Calculated properties

According to SevenNet-l3i5 (machine-learned potential), Ruddlesden–Popper Sr₃Ru₂O₇ [I4/mmm, tetragonal] has a cell volume per atom of 13.6 Å^3/atom. Measurements on it find a volume of 12.96 Å³/atom (diffraction).

According to PBE+U, Ba₃Rh₂CrO₉ [P6₃/mmc, hexagonal] has a cell volume per atom of 13.6 Å^3/atom.

According to PET-MAD-S 1.6 (machine-learned potential), RuSe₂ [P4₂/mnm, tetragonal] has a cell volume per atom of 20.3 Å^3/atom. In the lab, RuSe2 (Pa-3) shows a volume of 17.42 Å³/atom (diffraction).

At the DFT (LDA) level, ordered ZnS₀.₂Se₀.₈ [R3m, rhombohedral] shows a cell volume per atom of 21.2 Å^3/atom.

At the DFT-r2SCAN level, Sr₃Si₂P₄ [C2/c, monoclinic] shows a cell volume per atom of 25.1 Å^3/atom.

At the SevenNet-l3i5 (machine-learned potential) level, Ta₄N₅ [I4/m, tetragonal] (-1% equibiaxial strain in (110)) shows a cell volume per atom of 11.3 Å^3/atom.

At the DFT-PBEsol level, MgCu₂Te₃ [P3m1, trigonal] shows a cell volume per atom of 27.0 Å^3/atom.

According to MEAM (force field), FeCoNi [I4mm, tetragonal] (12 GPa) has a cell volume per atom of 10.7 Å^3/atom.

According to DFT (LDA), ordered TiS₀.₅Se₁.₅ [P3m1, trigonal] has a cell volume per atom of 19.6 Å^3/atom.

At the PBE+D3(BJ) level, HfVS₄ [P3̄m1, trigonal] shows a cell volume per atom of 18.9 Å^3/atom.

According to PBE+D3(BJ), AuAlO2 [P4/mmm] has a cell volume per atom of 12.6 Å^3/atom.

According to PET-MAD-S 1.6 (machine-learned potential), Cu₂Cd₂N [P4/mmm, tetragonal] (3 GPa) has a cell volume per atom of 14.5 Å^3/atom.

According to PET-MAD-S 1.6 (machine-learned potential), HfSn₃O₈ [Cmmm, orthorhombic] (1.5 GPa) has a cell volume per atom of 10.8 Å^3/atom.

According to PET-OMAD-S (machine-learned potential), TaNbTe₅ [Pm, monoclinic] has a cell volume per atom of 34.5 Å^3/atom.

At the PET-OMat-S (machine-learned potential) level, MgCdHF₃ [Cmcm, orthorhombic] (+1.5% equibiaxial strain in (001)) shows a cell volume per atom of 13.3 Å^3/atom.

At the DFT (LDA) level, kesterite-type Cu₂ZnSiSe₄ shows a cell volume per atom of 20.2 Å^3/atom.

At the PET-OMAD-S (machine-learned potential) level, ZrSiC₂ [P6₃mc, hexagonal] (+1.5% equibiaxial strain in (0001)) shows a cell volume per atom of 13.5 Å^3/atom.

According to CHGNet 0.3.0 (machine-learned potential), HfZr₂GeO₈ [Pmm2, orthorhombic] has a cell volume per atom of 11.3 Å^3/atom.

At the DFT-PBEsol level, LiMnSeTe [Cm, monoclinic] (-3% strain applied along the [100] axis) shows a cell volume per atom of 23.9 Å^3/atom.

At the DFT-r2SCAN level, wurtzite AlN shows a cell volume per atom of 10.4 Å^3/atom. In experiments on it, the volume is 10.43 Å³/atom (diffraction).

According to DFT-PBEsol, HfZr3O8 [I-42m] (+0.5% uniaxial strain along [110]) has a cell volume per atom of 11.0 Å^3/atom.

At the DFT-PBEsol level, ScAlSb₂ [P3m1, trigonal] shows a cell volume per atom of 32.2 Å^3/atom.

At the DFT-PBEsol level, YSc₅N₆ [P3̄m1, trigonal] shows a cell volume per atom of 11.7 Å^3/atom.

At the SCAN level, ordered In₀.₅Al₀.₅As₀.₅Sb₀.₅ [Pmm2, orthorhombic] shows a cell volume per atom of 28.5 Å^3/atom.